* MgCd5Se3Te3 (P3m1), +1% uniaxial strain along [0001]: LDA (remark: doubtful: the gap is so narrow that the bands may be crossed or inverted) theoretical Eg (direct) 0.128 eV
* TaPtSe4 (C2/m): PBE+D3(BJ) electronic DOS in a window of about ±0.2 eV centered on the Fermi energy 0.550 states/eV per atom
* C15 TiCo₂: SevenNet-0 (machine-learned potential) average volume per atom 12.3 Å³/atom; vs lab value: volume 12.55 Å³/atom (diffraction)
* Co3Ni4Sn4 (P3m1): revTPSS electronic DOS in a window of about ±0.4 eV centered on the Fermi energy 0.925 states/eV per atom, spin polarisation in the vicinity of the Fermi level 0.62 %, highest spin moment of any atom 0.686 μ_B
* ZnTe (P6₄22): HSE06@PBE theoretical Eg (direct) 0.989 eV; vs lab value: ZnTe (cubic, F-43m): band gap 2.25 eV (300 K)
* Sc₃InN₄ (Cmmm), +2.4% biaxial strain in the (001) plane: LDA average volume per atom 11.7 Å³/atom
* tetragonal perovskite BaTiO₃, +2.4% biaxial strain in the (110) plane: PBE lattice parameter a 4.012 angstrom, lattice constant c 4.304 angstrom, density ρ 5.594 g/cc, mean distance to the closest neighbouring atom 2.087 angstrom, minimum first-shell coordination distance d_min of Ba 2.803 angstrom, longest Ba–neighbour distance in the first coordination sphere 3.075 angstrom; vs lab value: unstrained BaTiO3 (perovskite, P4mm): a = 3.994 Å; unstrained BaTiO3 (tetragonal, P4mm): density 6000 kg/m³
* NaBiTiSnO₆ (R3): PBEsol electron effective mass 0.74 m_0
* CoBr₂, nanosheet, +2.4% uniaxial strain along a shortest lattice vector: WC electronic DOS in a window of about ±0.2 eV centered on the Fermi energy 1.569 states/eV per atom, spin polarisation in the vicinity of the Fermi level -84.48 %, highest spin moment of any atom 2.392 μ_B
* HfW2VN2 (P4mm), at 8 GPa: WC electronic DOS in a window of about ±0.2 eV centered on the Fermi energy 0.407 states/eV per atom
* zinc-blende SiGe (F-43m): GFN1-xTB (tight binding) G_Hill 39.20 GPa, Hill Young's modulus EH 100.4 GPa, ΔE (vs. P3m1 phase) 0.81 meV/atom
* HfZrTa₂S₈ (P2/m): r²SCAN+rVV10 electronic DOS in a window of about ±0.4 eV centered on the Fermi energy 0.335 states/eV per atom
* Sr₄Fe₂In₂O₉ (Fmmm): r²SCAN theoretical E_CBM − E_VBM over the mesh k-points only (may exceed the true Eg, taken as 0 if below 0.1 eV) 1.68 eV
* ZrTa₃Si₄ (Pmm2), at 6 GPa: PBE electronic DOS in a window of about ±0.2 eV centered on the Fermi energy 0.413 states/eV per atom
* K₃Na₂Cl₅ (Immm), -0.5% uniaxial strain along [010]: PBEsol lattice parameter a 4.169 angstrom, cell parameter along the b axis 6.022 angstrom, lattice constant c 21.28 angstrom, density ρ 2.117 g/cc, mean distance to the closest neighbouring atom 2.893 angstrom, minimum first-shell coordination distance d_min of Cl 2.782 angstrom
* PbHfO₃ (Pbam), +0.5% uniaxial strain along [010]: PBE longest Hf–neighbour distance in the first coordination sphere 2.179 angstrom, mean transverse strain ε_trans -0.150 %
* SnPtS2Se2 (Pm): LDA (remark: doubtful: the gap is so narrow that the bands may be crossed or inverted) theoretical Eg (direct) 0.386 eV
* ZnSi₂O₅ (Cmcm): SevenNet-l3i5 (machine-learned potential) average volume per atom 9.9 Å³/atom
* YAl₅N₆ (P-3m1): PBE0@PBE theoretical electronic band gap 2.11 eV
* tetragonal PbTiO₃ (P4mm): PET-OMat-S (machine-learned potential) (remark: doubtful: it relaxed to a cell whose proportions differ from the given one's by over 8%) average volume per atom 14.0 Å³/atom; vs lab value: volume 12.68 Å³/atom (298 K, diffraction)
* CdCu₄S₅ (R3m): PW91 theoretical electronic band gap 0.00 eV
* NbWS₄, nanosheet, -1.5% biaxial strain in its plane: r²SCAN electronic DOS in a window of about ±0.2 eV centered on the Fermi energy 0.420 states/eV per atom, elastic strain energy 7.665 meV/atom, average in-plane stress (tensile positive) -2.664 N/m
* orthorhombic MgSiN₂ (Pna2₁), +3% uniaxial strain along [100]: revTPSS theoretical electronic band gap 3.91 eV; vs lab value: unstrained MgSiN2 (Pna21): band gap 5.6 eV (X-ray emission and absorption)
* SrTiO₃ (Amm2), -1.5% uniaxial strain along [001]: PBEsol (remark: doubtful) elastic strain energy 2.219 meV/atom, axial stress under uniaxial loading (tensile positive) -4.106 GPa